First-principles data

- Mn3As2 [C2/m]: r2SCAN meta-GGA elastic shear modulus 37 GPa, Young's modulus 94 GPa
- half-Heusler TiFeSb(110) slab: r2SCAN meta-GGA work function φ 4.1 eV
- orthorhombic YGe3 [Cmcm, No. 63]: DFT (PBEsol) atomic volume 20 Å^3/atom
- rhombohedral ditin trioxide (Sn2O3) [R-3, No. 148], scheme: MBD-FI, parts: layers: HSE06+TS (on r2SCAN+rVV10's structures) exfoliation energy per unit area (HSE06+TS-vdW) 18.1 meV/Å²
- orthorhombic HfTa3Ga2 [Fmm2, No. 42]: r2SCAN meta-GGA elastic shear modulus 120 GPa, Young's modulus 295 GPa
- hexagonal Nb5N6(10-12) slab [P63/mcm, No. 193]: r2SCAN meta-GGA work function φ 3.4 eV
- tetragonal Fe3Pt2 [I4/mmm, No. 139]: r2SCAN+DMFT at 600 K with a fixed double counting DMFT magnetic-ion character of the band-edge states (lesser of the two edge values, 0 if there is no gap or a broad band defines it) 0.00 %, DMFT average long-lived local moment per Fe atom 2.28 μB
- YTaSi [P4/nmm]: r2SCAN meta-GGA enthalpy of formation -0.7 eV atom⁻¹
- cubic Mg6TiO8 [Fm-3m, No. 225]: derived from the RPA on the volume (on r2SCAN's orbitals) theoretical density from the RPA equilibrium volume 3.557 g/cc
- hexagonal Yb2Fe3O7 [P63/mmc, No. 194]: HSE06 hybrid DFT theoretical VBM–CBM gap 0.0 eV
- orthorhombic TiCuSi [Pnma, No. 62]: r2SCAN meta-GGA ρ 5.68 g/cc, formation energy with respect to competing phases -39 meV atom⁻¹, crystal binding energy relative to isolated atoms 4.99 eV atom⁻¹, DOS at the Fermi level 0.56 per eV per atom
- gamma-aluminium oxide hydroxide [Cmc21, No. 36]: r2SCAN+rVV10 ρ 3.14 g/cc, formation energy with respect to competing phases 14 meV atom⁻¹, crystal binding energy relative to isolated atoms 5.48 eV atom⁻¹ [observed: AlO(OH) (diaspore, Pnma): density 3.38 g/cm³ (X-ray density from cell)]
- β-plumbous oxide: an optimally tuned hybrid (PBE-based) tuned short-range Hartree–Fock exchange fraction 16.6 %, spread Ω of the Wannier function used in the optimal tuning 3.09 Å²
- YAg3P2S8 [C2/c]: HSE06 hybrid DFT total magnetic moment per atom 0.0 Bohr magnetons per atom
- Zr2Al3 [Fdd2]: the RPA on the bulk modulus (on r2SCAN's orbitals) RPA bulk modulus 110.3 GPa
- tetragonal Cu3Be [P4/mmm, No. 123]: r2SCAN meta-GGA atomic volume 10 Å^3/atom
- cubic FeCo7(111) slab [Fm-3m, No. 225]: r2SCAN meta-GGA surface formation energy 2.5 J m⁻²
- RbSr(CO3)F [P-6m2]: r2SCAN meta-GGA total magnetic moment per atom 0.0 Bohr magnetons per atom
- orthorhombic HfMnP [Pnma, No. 62]: r2SCAN meta-GGA theoretical VBM–CBM gap 0.0 eV
- monoclinic Ag2MgSiSe3S [Pc, No. 7]: HSE06 hybrid DFT theoretical direct band gap 2.59 eV, bandgap calculated with spin–orbit coupling (SOC) 2.41 eV
- monoclinic SbB3O6 [C2, No. 5]: the RPA on formation and cohesion (on r2SCAN's orbitals) RPA formation energy -2.31 eV atom⁻¹, cohesive energy in the random-phase approximation 5.74 eV atom⁻¹
- tetragonal scandium orthoniobate (ScNbO4) [I41/a, No. 88]: r2SCAN meta-GGA ρ 5.11 g/cc, formation energy with respect to competing phases 30 meV atom⁻¹, crystal binding energy relative to isolated atoms 6.97 eV atom⁻¹
- Ca2Ta2O7 [Cmcm]: G0W0@HSE06 lowest direct HSE06+G0W0 bandgap 5.41 eV, excess of the smallest direct quasiparticle bandgap over the fundamental one in one-shot GW from HSE06 0.05 eV
- Ti5Si3 [P63/mcm]: r2SCAN meta-GGA atomic volume 15 Å^3/atom [observed: volume 15.57 Å³/atom (diffraction)]
- trigonal V2Mn3Ga [P-3m1, No. 164]: r2SCAN meta-GGA theoretical VBM–CBM gap 0.0 eV
- NbNi2Se3 [P21/m]: r2SCAN meta-GGA ρ 6.14 g/cc, formation energy with respect to competing phases 2 meV atom⁻¹, crystal binding energy relative to isolated atoms 4.52 eV atom⁻¹, DOS at the Fermi level 0.60 per eV per atom
- hexagonal Na2LiP [P63/mmc, No. 194]: r2SCAN+rVV10 elastic shear modulus 25 GPa, Young's modulus 60 GPa
- tetragonal Lu2Cu2In [P4/mbm, No. 127]: HSE06 hybrid DFT theoretical VBM–CBM gap 0.0 eV
- tetragonal CaPbSe2 [P4/mmm, No. 123]: AFQMC on cohesion (against r2SCAN+rVV10) change in cohesive energy on going from DFT to auxiliary-field QMC -0.13 eV atom⁻¹
- RbYMnWO6 [P21]: the RPA on the spins' coupling (on r2SCAN+U's orbitals) (remark: too small to rank the orders) E_AFM − EFM (RPA) -4 meV per magnetic atom
- L12 Mn3Ge: r2SCAN meta-GGA atomic volume 14 Å^3/atom
- rhombohedral K3Cu3P2(0001) slab [R-3m, No. 166]: r2SCAN+rVV10 (remark: may be polar) surface formation energy 0.6 J m⁻²